Simulation summary

We ran M08-HX on monoclinic Cs3RbRhO4 (Cm, No. 8) (+1.8% shear strain between [010] and [100]) and found that its largest spin moment on one atom is 1.929 μB.

When rhombohedral CrRuIrGa (R3m, No. 160) (-2% uniaxial strain along [1-100]) is calculated with DFT-HSE06 (remark: doubtful: the result may have an error that comes from the set-up or the analysis), the largest spin moment on one atom is 2.624 μB.

When rhombohedral CsMnF6 (R-3m, No. 166) (on the lattice of CsReF6) is calculated with AM05+SOC, the largest spin moment on one atom is 1.836 μB and the largest orbital moment on one atom, in size is 0.100 μB.

We ran DFT-HSE06 on La2CoO4 (Cmce) (spins alternating (001) planes) and found that its largest spin moment on one atom is 0.925 μB. Experiment gives La2CoO4 (Cmce) an ordered moment of 2.9 μB (for Co).

When triclinic V2AgO6 (P-1, No. 2) (at 2 GPa) is calculated with DFT-HSE06 (remark: doubtful: the run may have ended in a false, metastable or unconverged electronic or spin state), the largest spin moment on one atom is 0.195 μB.

We ran DFT-HSE06 on MnV5B8 (C2) (-1% biaxial strain in the (100) plane) (remark: doubtful) and found that its largest spin moment on one atom is 2.952 μB.

We ran DFT-r2SCAN on hexagonal CsGdSe2 (P63/mmc, No. 194) (on the lattice of CsGdS2) and found that its largest spin moment on one atom is 6.772 μB.

We ran DFT-HSE06 on monoclinic Sr2CoB2O6 (C2/m, No. 12) (+3% biaxial strain in the (001) plane) and found that its largest spin moment on one atom is 2.750 μB.

When tetragonal HoSb2O4Cl (P4/mmm, No. 123) is calculated with DFT-r2SCAN, the largest spin moment on one atom is 3.933 μB.

When rhombohedral RuAuF6 (R-3, No. 148) is calculated with DFT-HSE06, the largest spin moment on one atom is 2.104 μB.

When C4H10Br2CuN10 (P-1) is calculated with DFT-r2SCAN, the largest spin moment on one atom is 0.577 μB.

We ran AM05 on Mg4MnCd3S4Te4 (Cm) (+1.5% uniaxial strain along [010]) and found that its largest spin moment on one atom is 4.434 μB.

We ran DFT (LDA) on CoPtBr6 (C2/m) (spins alternating (001) planes) and found that its largest spin moment on one atom is 2.285 μB.

We ran HSEsol on orthorhombic TiCr2NbO8 (C222, No. 21) and found that its largest spin moment on one atom is 2.529 μB.

When rhombohedral CoCrF6 (R-3, No. 148) is calculated with HSE03, the largest spin moment on one atom is 3.305 μB.

We ran PBEsol+SOC on Na2Li2IrO4 (C2/m) and found that its largest spin moment on one atom is 0.326 μB and its largest orbital moment on one atom, in size is 0.060 μB.

We ran TASK on rhombohedral Ca3NiMnO6 (R-3c, No. 167) (-3.6% biaxial strain in the (11-20) plane) (remark: not the ground state) and found that its largest spin moment on one atom is 2.925 μB. As measured, unstrained Ca3NiMnO6 (R-3c) has an ordered moment of 2.2 μB (for Mn, neutron powder diffraction).

We ran DFT-r2SCAN on tetragonal Sr2FeAsO6 (I4/m, No. 87) (spins ferromagnetic) and found that its largest spin moment on one atom is 4.080 μB and its median energy of the optical transitions is 7.661 eV.

When MnHg3Se4 (P-43m) (spins alternating (110) planes) is calculated with DFT-HSE06, the largest spin moment on one atom is 4.418 μB.

When tetragonal HgMnSeTe (P-4m2, No. 115) is calculated with LAK (remark: not the ground state), the largest spin moment on one atom is 4.448 μB.

When PbLaFeSnO6 (Pc) is calculated with r2SCAN+rVV10 (remark: not the ground state), the largest spin moment on one atom is 4.043 μB.

When monoclinic MgVF5 (C2/c, No. 15) (on the lattice of MgInF5) is calculated with DFT-PBEsol, the largest spin moment on one atom is 1.877 μB.

We ran DFT-HSE06 on La2NiPtO6 (C2/m) (spins up-up-down) and found that its largest spin moment on one atom is 1.677 μB.

When rhombohedral KErO2 (R-3m, No. 166) (+1.6% uniaxial strain along [0001], other dimensions held) is calculated with DFT-PBEsol (remark: doubtful: the cells may be in different spin or electronic states, so their differences needn't come from the stated change), the largest spin moment on one atom is 2.852 μB, the energy relative to the unstrained cell is -29.08 meV/atom and the uniaxial stress, positive in tension is 2.313 GPa.

When murdochite-type Mg6MnO8 (+1% uniaxial strain along [001], other dimensions held) is calculated with DFT (LDA), the largest spin moment on one atom is 2.660 μB.

We ran r2SCAN+rVV10 on Ba2CrNbO6 (Fm-3m) (remark: not the ground state) and found that its largest spin moment on one atom is 2.755 μB.

When orthorhombic FeB (Pnma, No. 62) (spins parallel) is calculated with DFT-r2SCAN, the largest spin moment on one atom is 2.187 μB. Measurements on FeB (Pnma) find an ordered moment of 1.1 μB (for Fe, 4 K, magnetisation).

We ran r2SCAN-L on monoclinic LiCoFeO3 (C2, No. 5) and found that its largest spin moment on one atom is 3.844 μB.

We ran HSE06+D3(BJ) on triclinic C30H15IN9 (P1, No. 1) (at 3 GPa) (remark: doubtful: a missing or small moment may come from starting with too little spin, or none) and found that its largest spin moment on one atom is 0.000 μB.

We ran r2SCAN+rVV10 on trigonal Cs2LiMnH6 (P-3m1, No. 164) and found that its largest spin moment on one atom is 1.712 μB and its orbital moment of the most magnetic element is -0.013 μB.

We ran AM05 on tetragonal FePd4 (I4/m, No. 87) (spins parallel) and found that its largest spin moment on one atom is 3.204 μB.

We ran MGGAC on rhombohedral LiOsCl6 (R-3m, No. 166) (at 1 GPa) and found that its largest spin moment on one atom is 2.104 μB.